First-principles data

Within r2SCANh, ordered Ba₂NBr₀.₅I₀.₅ (R3̄m, #166) is found to have a calculated smallest valence-to-conduction band gap at the same k-point of 1.902 eV.
Within TASK, Sr₃Ga₂O₆ (I4/mmm, #139) is found to have a calculated smallest valence-to-conduction band gap at the same k-point of 3.478 eV.
Measurements on unstrained MgCu2SiS4 (Pmn21) find a band gap of 3.2 eV (powder, UV/Vis/NIR diffuse reflectance). Within WC, wurtz-stannite MgCu₂SiS₄ (+1.5% biaxial strain in the (001) plane, other dimensions held) is found to have a calculated smallest valence-to-conduction band gap at the same k-point of 1.545 eV.
In experiments on ZnSiAs2 (chalcopyrite, I-42d) at ambient pressure, the smallest direct gap is 2.13 eV (300 K, A transition, pseudodirect material). Within DD-RSH-CAM, chalcopyrite ZnSiAs2 (I-42d) (at 1.5 GPa) is found to have a calculated smallest valence-to-conduction band gap at the same k-point of 1.666 eV.
Cd₂HgZn₃S₆ (P3m1, #156) (+2% biaxial strain in the (10-10) plane) was studied in hybrid DFT (HSE06), where its calculated smallest valence-to-conduction band gap at the same k-point equals 1.701 eV.
ordered SnS₀.₂Se₀.₄Te₀.₄ (R3m, #160) was studied in DFT (r2SCAN) (remark: doubtful: this method may have relaxed the cell to another structure than the given one), where its calculated smallest valence-to-conduction band gap at the same k-point equals 0.309 eV.
ordered Mg₀.₅Cd₀.₅S₀.₂₅Te₀.₇₅ (Cm, #8) was studied in HSEsol, where its calculated smallest valence-to-conduction band gap at the same k-point equals 2.046 eV, its directional harmonic mean hole mass ⟨1/mh*⟩⁻¹ equals 0.361 m0, its modulus of rigidity (Hill average) equals 15.07 GPa, its Hill Young's modulus EH equals 40.64 GPa, its νH equals 0.348 and its polycrystalline longitudinal elastic wave velocity vl equals 3.729 km/s.
KAgZrF6 (P312) was studied in BLYP, where its calculated smallest valence-to-conduction band gap at the same k-point equals 3.466 eV.
In the lab, LaCuOTe (P4/nmm) shows a band gap of 2.31 eV (P4/nmm, 298 K, bulk). LaCuOTe (P4/nmm, #129) was studied in DFT (r2SCAN), where its calculated smallest valence-to-conduction band gap at the same k-point equals 1.511 eV.
Within DD-RSH-CAM, MgCdZn4Se6 (Pmm2) is found to have a calculated smallest valence-to-conduction band gap at the same k-point of 2.816 eV.
La₃CuSnSe₇ (P6₃, #173) (-4.5% uniaxial strain along [11-20], other dimensions held) was studied in RS-DDH, where its calculated smallest valence-to-conduction band gap at the same k-point equals 2.079 eV.
Within DFT (PBEsol), Ti2Sn3C5 (R3m) is found to have a calculated smallest valence-to-conduction band gap at the same k-point of 1.459 eV.